compound  space group  case  theory  remark  valence band maximum below the vacuum level [eV]  measured
(100)-oriented HgP<sub>2</sub> surface  Pna2<sub>1</sub>  9.8 Å thin film  PBEsol  -  4.84  -
(110)-oriented K<sub>3</sub>NbO<sub>2</sub>S<sub>2</sub> surface  Fmm2  10.3 Å thin film  PBEsol  -  5.40  -
(010)-oriented HgSSe<sub>2</sub>Zn<sub>2</sub> surface  Cm  8.0 Å thin film  PBEsol  -  5.65  -
KAt (potassium astatide)  Fm-3m  (110)-oriented surface, 12.7 Å thin film  PBEsol  -  5.09  -
(100)-oriented AgAlCd<sub>2</sub>O<sub>4</sub> surface  I-42m  5.1 Å thin film  LDA  -  6.49  -
(11-20)-oriented KSbZn surface  P-6m2  9.0 Å thin film  HSE06  -  3.92  -
(100)-oriented rutile magnesium difluoride surface  P4<sub>2</sub>/mnm  13.9 Å thin film  r2SCAN  -  9.98  -
(010)-oriented Hg<sub>2</sub>ORb<sub>4</sub> surface  C2/m  8.5 Å thin film  r2SCAN+D3(BJ)-ATM  doubtful: the cells may differ in a second way, such as a distortion that only some of them made, so their differences needn't come from the stated change  1.88  -
YWN3  Ama2  (100) surface, 3.7 Å film  PBEsol  -  4.29  -
Hf<sub>2</sub>S<sub>4</sub>Se<sub>2</sub>Ti  C2/m  isolated sheet, 1-layer  r2SCAN+D3(BJ)  -  6.07  -
(001)-oriented Br<sub>6</sub>K<sub>2</sub>V surface  C2/m  5.9 Å thin film  HSE06  -  7.01  -
ZnTe  F-43m  (110) surface, 8.6 Å film  LDA  -  5.25  ionisation energy = 5.76 eV ((110) face)